First-principles data

crystal; space group; system; method; remark; result; measured
AlIrLu; P-62m; biaxially strained by -3.6% in the (0001) plane; DFT (r2SCAN); -; strain normal to the (0001) plane 6.205 %; -
SnMg2O3; P2/m; -; hybrid DFT (HSE06); -; "calculated smallest direct gap 0.453 eV; median energy of the optical transitions 3.347 eV"; -
Ge3Si3N8; C2; -; DFT (r2SCAN); -; volume 10.4 Å³/atom; -
Mg2HfTiN4; P-1; P-1 order; DFT-PBEsol; doubtful: the cells may differ in a second way, such as a distortion that only some of them made, so their differences needn't come from the stated change; "hole mass (harmonic mean over directions) 0.428 m_e; energy relative to the P2/m order -3.697 meV/atom"; -
Al2InAsSb2; Cm; -; LAK; doubtful: it includes the strain energy of another functional's geometry; formation energy -0.32 eV/atom; -
Bi3Ga2AlCd3Te3; Cm; ordered Cm structure with 56% unlike-atom pairs; DFT (LDA); doubtful: it includes the strain energy of another functional's geometry; energy relative to the Cm order with 67% unlike pairs -0.080 meV/atom; -
MnFe3N4; P-43m; -; PET-OMat-S (machine-learned potential); without LO-TO splitting; highest zone-center phonon frequency 588 cm-1; -
AlSb; R-3m; at 4 GPa; DFT (r2SCAN); -; "density of states within about 0.2 eV of the Fermi level 0.477 states/eV per atom; mean Fermi velocity 14.92 10⁵ m/s"; -
Al2GaIn3N6; Pm; ordered Pm structure with 38% unlike-atom pairs; PET-MAD-S 1.6 (machine-learned potential); -; volume 12.9 Å³/atom; -
PdPt2Fe2Mn; P4/mmm; in the unit cell of MnFe2Pt2Ni; revTPSS; -; net magnetic moment 1.81 μB/atom; -
Al3RuHf2; P63/mmc; -; HSEsol; -; density of states within about 0.4 eV of the Fermi level 0.532 states/eV per atom; -
In5As4Sb; R-3m; -; MS-B86bl; doubtful: it includes the strain energy of another functional's geometry; formation energy -0.03 eV/atom; -
Cl (chlorine); Cmce; under uniaxial strain of +2.25% in the [100] direction; QSGW; doubtful: the step to a band edge, which was taken from another method's bands, may not hold here; calculated band gap 7.45 eV; -
Ti2La2SiO9; C2/m; -; DFT-PBEsol; -; volume 12.3 Å³/atom; volume 12.42 Å³/atom (diffraction)
ZnCu3Ca2; R-3m; -; SevenNet-0 (machine-learned potential); -; lowest optical phonon at the zone centre (negative if imaginary) 73.40 cm⁻¹; -
BiAlO3; P21/m; -; hybrid DFT (HSE06); -; elastic Debye temperature 347.5 K; -
CuUGe; P-6m2; -; optPBE-vdW; -; net magnetic moment 0.95 μB/atom; -
GdI3O9; P21/c; -; TASK; -; largest spin moment on one atom 6.758 μB; -
CsCoS2; R3m; -; DFT (r2SCAN); -; "elastic constant C13 29.70 GPa; elastic constant C33 130.3 GPa; elastic constant C44 32.11 GPa; Poisson's ratio (Hill average) 0.244; longitudinal speed of sound in a polycrystal 4.946 km/s; transverse speed of sound in a polycrystal 2.878 km/s"; -
HfCdZn3O6; R3m; -; MACE-MPA-0 (machine-learned potential); without LO-TO splitting; highest zone-center phonon frequency 613 cm-1; -
KSbF6; R-3; -; PBEsol+SOC; doubtful; hole mass (harmonic mean over directions) 7.673 m_e; -
SnSi2; Pmna; uniaxial [010] strain of +3%, laterally clamped; DFT-PBEsol; -; "density of states within about 0.4 eV of the Fermi level 0.186 states/eV per atom; energy relative to the unstrained cell 7.487 meV/atom; uniaxial stress, positive in tension 3.085 GPa"; -
In2Al2STe3; P3m1; +1% biaxial strain in the (0001) plane; N12; -; mean electron effective mass 0.17 m_e; -
CoPt3; P4/mmm; -; EAM (force field); without LO-TO splitting; highest zone-center phonon frequency 235 cm-1; -
ZrW2S2Se4; P3m1; -; mTASK; doubtful: the gap is so narrow that the bands may be crossed or inverted; calculated smallest direct gap 0.400 eV; -
Fe2TiSr3O9; P4/mmm; under uniaxial strain of -1.6% in the [110] direction; PBEsol+DMFT; -; "largest lasting moment of a d shell in the paramagnet 3.732 μB; largest instantaneous moment of a d shell 3.896 μB"; -
Ag5MgSr; I-4m2; biaxially strained by +1% in the (001) plane; DFT (r2SCAN); -; "lattice constant a 7.337 Å; lattice constant c 5.448 Å; density 7.375 g/cm³; mean distance to the nearest neighbour 2.855 Å; shortest distance from Mg to its first shell of neighbours 2.724 Å; longest distance from Mg to its first shell of neighbours 2.988 Å"; -
Cu2Rh3Lu3Mg; Amm2; biaxially strained by -1.6% in the (001) plane; DFT (r2SCAN); -; "density of states within about 0.2 eV of the Fermi level 0.390 states/eV per atom; energy relative to the unstrained cell 4.752 meV/atom; mean in-plane stress, positive in tension -2.603 GPa"; -
Ga3PdPt2LaCa2; Amm2; -; PET-OMat-S (machine-learned potential); -; "shear modulus (Hill average) 20.62 GPa; Young's modulus (Hill average) 56.67 GPa; Poisson's ratio (Hill average) 0.374; longitudinal speed of sound in a polycrystal 3.559 km/s; transverse speed of sound in a polycrystal 1.595 km/s; elastic Debye temperature 194.0 K"; -
SnZrFr8Te8; Amm2; -; PET-MAD-S 1.6 (machine-learned potential); -; lowest optical phonon at the zone centre (negative if imaginary) 11.84 cm⁻¹; -
Cu2RuTa; Pmmn; -; DFT-PBEsol; -; density of states within about 0.2 eV of the Fermi level 0.650 states/eV per atom; -
GaAl5Zr12N6; P-62m; -; DFT-PBEsol; -; calculated band gap 0.00 eV; -